[HSE06] KGdTeSe (space group R3m): computed energy band gap = 2.08 eV
[r2SCAN+rVV10] SbTeSe3 (space group P21/m): unscreened Drude plasma energy = 2.71 eV, minimum unscreened plasma energy over polarizations = 0.19 eV, ħω of the lowest plasmon = 1.12 eV, interband threshold energy Eib = 0.43 eV, width Δ(ħω) of the transparency band above the plasmon = 0.00 eV, solar absorptance at zero transmittance = 60 %
[r2SCAN] lutetium iron antimonide Lu6FeSb2 (space group P-62m): enthalpy of formation = -0.58 eV/atom
[r2SCAN+U] RbKCoO3 (space group P21/m): magnetic moment = 0.00 μB per atom
[r2SCAN+rVV10] lanthanum tin nitride La3SnN2 (space group Pmmn): ⟨q_Bader⟩(La) = 1.66 e, ⟨q_Bader⟩(Sn) = -1.53 e, ⟨q_Bader⟩(N) = -1.72 e
[r2SCAN] lanthanum erbium sulfide LaErS3 (space group P2_1/m) (remark: 4f levels left out): computed energy band gap = 1.06 eV; vs experiment: LaErS3 (Pnma): band gap 1.6 eV (diffuse reflectance)
[r2SCAN+rVV10] Na8As2Se (space group C2/m): enthalpy of formation = -0.71 eV/atom
[r2SCAN] silver nickel selenide AgNiSe2 (space group R-3m): plasma energy = 4.34 eV, Fermi velocity vF (rms) = 6.69 ×10⁵ m/s, product of resistivity and mean free path = 19.2 ×10⁻¹⁶ Ω m², ωp,min = 4.01 eV, highest plasma frequency ωp in any direction = 4.49 eV, product of bulk resistivity and mean free path (ρ0λ) along the optimal axis = 17.8 ×10⁻¹⁶ Ω m²
[r2SCAN+rVV10 shifted to the HSE06 gap] C10H18O2 (space group C2): direct absorption edge (α = 1 μm⁻¹) = 6.02 eV, computed onset energy in excess of the band gap Eg = 0.06 eV, direct absorption edge (α = 10 μm⁻¹) = 6.02 eV, linear absorption coefficient (direct transitions, 589 nm) = 0.00 per μm, ideal PCE at 0.5 μm absorber thickness (direct transitions only) = 0.0 %
[r2SCAN+U] FeCr2Ti3(PO4)6 (space group P1): electron effective mass along a direction 19° from [1−1−1] = 18 m_e
[r2SCAN] Pu5Os3 (space group I4/mcm): (ρλ)_max (worst transport axis) = 24.0 ×10⁻¹⁶ Ω m², spin polarisation of the current = -56 %
[r2SCAN] Sr2Ni4Ga3Si (space group P-4m2): spectral width of the hyperbolic regime = 0.00 eV, mean imaginary part of the interband dielectric function from 800 to 2500 nm = 38
[r2SCAN+U] Na2InUCl8 (space group P2/m): magnetic moment = 0.25 μB per atom
[r2SCAN] Nb-V-Al compound Nb6VAl (space group Cmmm): magnetic polarization J = 0.11 T, degree of spin polarisation at the Fermi energy = -18 %
[r2SCAN] Ag3GeCl2F6 (space group C2/m): size of the Cl NMR quadrupolar coupling CQ = 27.1 MHz, highest ν_NQR(Cl) = 13.7 MHz
[r2SCAN] Zr-Cu-Al compound ZrCuAl (space group Imm2): zirconium 4d density of states at the Fermi energy per eV per zirconium atom = 1.15, copper 3d density of states at the Fermi energy per eV per copper atom = 0.13, aluminum 3p density of states at the Fermi energy per eV per aluminum atom = 0.25
[r2SCAN] Ca-Sc-In compound CaSc3In4 (space group R-3m): plasma energy = 3.22 eV, Fermi velocity vF (rms) = 3.62 ×10⁵ m/s, product of resistivity and mean free path = 19.7 ×10⁻¹⁶ Ω m², ωp,min = 3.17 eV, highest plasma frequency ωp in any direction = 3.32 eV, product of bulk resistivity and mean free path (ρ0λ) along the optimal axis = 18.7 ×10⁻¹⁶ Ω m²
[r2SCAN+rVV10 shifted to the HSE06 gap] C24H34N4NiS4 (space group P-1): direct absorption edge (α = 1 μm⁻¹) = 4.06 eV, computed onset energy in excess of the band gap Eg = 0.45 eV, direct absorption edge (α = 10 μm⁻¹) = 4.19 eV, linear absorption coefficient (direct transitions, 589 nm) = 0.00 per μm, ideal PCE at 0.5 μm absorber thickness (direct transitions only) = 0.1 %
[r2SCAN] Y-Nb-Fe compound Y3NbFe8 (space group R3m): (ρλ)_max (worst transport axis) = 38.3 ×10⁻¹⁶ Ω m², spin polarisation of the current = 57 %
[r2SCAN] Au-In-Ga-Sn compound Au4InGaSn2 (space group Imma): (ρλ)_max (worst transport axis) = 9.38 ×10⁻¹⁶ Ω m²
[r2SCAN] Cu8SnS8 (space group P-4m2): ⟨q_Bader⟩(Cu) = 0.59 e, ⟨q_Bader⟩(Sn) = 1.52 e, ⟨q_Bader⟩(S) = -0.79 e
[r2SCAN] scandium telluride ScTe (space group P6_3/mmc): unscreened Drude plasma energy = 2.31 eV, minimum unscreened plasma energy over polarizations = 1.72 eV, ħω of the lowest plasmon = 2.06 eV, width Δ(ħω) of the transparency band above the plasmon = 0.00 eV, localised surface plasmon Q factor (−ε1/ε2) for 633 nm light = 0.57, solar absorptance at zero transmittance = 50 %
[r2SCAN shifted to the HSE06 gap] Pb2(PO4)I (space group P2_1/c): n(0) = 2.10, electronic dielectric constant = 4.43, index of refraction n for 589 nm light = 2.19, birefringence in the long-wavelength limit = 0.102, birefringence value (Δn) at λ = 589 nm = 0.128, Abbe's number = 18
[r2SCAN+U+rVV10] potassium sodium tungsten bromide KNaWBr6 (space group P-31c): electric field gradient (EFG) Vzz at potassium nuclei = -0.24 ×10²¹ V/m², quadrupole asymmetry parameter for potassium = 0.00, size of the K NMR quadrupolar coupling CQ = 0.355 MHz, highest ν_NQR(K) = 0.178 MHz, electric field gradient (EFG) Vzz at sodium nuclei = 0.25 ×10²¹ V/m², quadrupole asymmetry parameter for sodium = 0.00
[HSE06] Ir2Te2BrCl (space group Pmm2): computed minimum vertical gap between the valence and conduction bands = 0.28 eV, computed band gap including spin-orbit coupling = 0.36 eV, computed lowest direct energy gap with spin–orbit effects = 0.42 eV
[r2SCAN] gallium tin oxide Ga4SnO8 (space group C2/m): second-order elastic constant C11 = 197 GPa, second-order elastic constant C12 = 134 GPa, second-order elastic constant C13 = 115 GPa, second-order elastic constant C22 = 365 GPa, second-order elastic constant C23 = 99.0 GPa, second-order elastic constant C33 = 298 GPa
[r2SCAN] Ca2AuGa2 (space group C2/m): volume per atom = 23.2 Å³ per atom
[r2SCAN+U] rubidium zinc neptunium chloride RbZn2NpCl8 (space group R-3): first-neighbor distance r(Zn–Cl) = 2.18 Å, first-neighbor distance r(Np–Cl) = 2.77 Å, first-neighbor distance r(Rb–Cl) = 3.72 Å
[r2SCAN+U] Cr(Se2O5)(HSeO3) (space group Pnma): n-type DOS effective mass = 2.8 m_e, 300 K effective density of conduction-band states NC = 1.2e+20 cm^-3, energy separation to the next conduction band of the same spin = 0.00 eV, mh = 4.2 m_e, m*_DOS,h = 4.4 m_e, effective density of states in the valence band at room temperature = 2.3e+20 cm^-3
[r2SCAN+rVV10] 1T-PdTe2: unscreened Drude plasma energy = 5.64 eV, minimum unscreened plasma energy over polarizations = 5.29 eV, ħω of the lowest plasmon = 18.69 eV, localised surface plasmon Q factor (−ε1/ε2) for 633 nm light = 1.1, solar absorptance at zero transmittance = 25 %, light transmittance τv of a 10 nm layer = 21 %; vs experiment: plasma energy 4.5 eV (roughly, in the basal plane, at a low temperature, from the optical conductivity's spectral weight, on a single crystal)
[r2SCAN] LaY2Ni2B2N3 (space group I4/mmm): average QTAIM atomic volume of La = 18.1 Å³, average QTAIM atomic volume of Y = 13.6 Å³, average QTAIM atomic volume of Ni = 12.3 Å³, average QTAIM atomic volume of B = 6.8 Å³, average QTAIM atomic volume of N = 15.1 Å³
[r2SCAN] Ba-Au-Ga-Sn compound Ba2Au3GaSn4 (space group P-4m2): Re εr at 633 nm wavelength = -1.4, optical dielectric constant (imaginary part, 633 nm) = 17